Compound	Space group	Case	Functional	Remark	Result	observed
SnGe	Pmma	-	r2SCAN+SOC	-	density of states within about 0.2 eV of the Fermi energy 0.062 states/eV per atom	-
V2RhC	R3m, No. 160	-	HSE06	-	average volume per atom 11.1 Å^3/atom	-
Sn3SeTe2	P-3m1, No. 164	on the lattice of Ge3SeTe2	HLE17	-	calculated electronic band gap 0.00 eV	-
Ag4Zn2Al	I4/mmm	-	vdW-DF-cx	-	density of states within about 0.2 eV of the Fermi energy 0.276 states/eV per atom	-
GaAlInB2N5	Cm	-	r2SCAN	-	⟨ε∞⟩ 5.490; polarization-averaged long-wavelength refractive index 2.343	-
zinc telluride	P6422, No. 181	+2.25% uniaxial strain along [0001], other dimensions held	HSE06	without LO-TO splitting	highest Γ-point phonon frequency 181 cm^-1	unstrained ZnTe (zinc blende, F-43m): highest zone-centre phonon 177 cm⁻¹ (single crystal, 300 K, off-resonance Raman)
KNaCa2Cl2Br4	Amm2, No. 38	-	HSE06+BSE	-	ground-state direct-exciton binding energy 0.711 eV; E_opt (first bright exciton) 4.949 eV; refractive index at λ = 589 nm from the Bethe–Salpeter equation 1.885	-
RhPdZnAl	P4mm, No. 99	-	LDA	-	density of states within about 0.2 eV of the Fermi energy 0.291 states/eV per atom; ⟨vF⟩ 6.107 10⁵ m/s	-
Cs2HgPbSe4	I-4, No. 82	-	PET-OMAD-S (machine-learned potential)	-	shear modulus (VRH average) 3.82 GPa; Young's modulus (Voigt–Reuss–Hill average) 10.65 GPa; elastic tensor component C11 38.03 GPa; elastic tensor component C12 20.50 GPa; elastic tensor component C13 10.50 GPa; elastic tensor component C33 15.47 GPa	-
CuAgIn4Sn4	Amm2	-	vdW-DF	-	formation energy 0.12 eV atom⁻¹	-
BaCuSbSe3	P21/m, No. 11	-	PBEsol	-	frequency of the lowest Γ-point optical mode (negative values denote imaginary frequencies) 37.09 cm^-1; κl,avg (300 K) 1.119 W/mK; average lattice thermal conductivity of the isotopically pure crystal at 300 K 1.121 W/mK	-
palmierite-type strontium orthovanadate	-	+3% biaxial strain in the (10-10) plane	PET-MAD-S 1.6 (machine-learned potential)	-	average volume per atom 14.5 Å^3/atom	unstrained Sr3V2O8 (R-3m): volume 14.10 Å³/atom (diffraction)
Na2TaBiO6	R3, No. 146	-	v2-sregTM	-	hole effective mass (harmonic mean over directions) 3.806 m0	-
In2AlGaSe6	P1, No. 1	-	PBEsol	-	frequency of the lowest Γ-point optical mode (negative values denote imaginary frequencies) 40.14 cm^-1	-
Ba2TiGeO6	Fm-3m	on the lattice of Sr2TiGeO6	M06-2X	-	calculated lowest direct bandgap 8.214 eV	-
YScGa2	Amm2	-	LDA	-	average volume per atom 20.7 Å^3/atom	-
Y2In	P63/mmc	-	HSE06	without LO-TO splitting	highest Γ-point phonon frequency 170 cm^-1	-
RbNaCdS2	I-4m2, No. 119	-	PBEsol	without LO-TO splitting	highest Γ-point phonon frequency 291 cm^-1	-
LaAgMo2O8	I-4	-	SevenNet-l3i5 (machine-learned potential)	-	bulk modulus 68 GPa	-
MoWO3	R3c, No. 161	-	HSE06	-	transverse acoustic velocity vT in polycrystalline form 4.285 km/s; ΘD (elastic) 650.0 K	-
RbK2ScBr6	R3, No. 146	-	HSE06	-	calculated lowest direct bandgap 4.957 eV	-
BaMgSbF	P4/nmm, No. 129	-	HSE06	-	calculated electronic band gap 1.77 eV	-
Al2Se5	I4/m, No. 87	-1% uniaxial strain along [100]	r2SCAN+D4	-	calculated electronic band gap 1.90 eV	-
CeSn3O8	Pm-3m	-	PBEsol	-	hole effective mass (harmonic mean over directions) 1.564 m0; max. Γ phonon freq. (computed cell) 641.2 cm^-1	-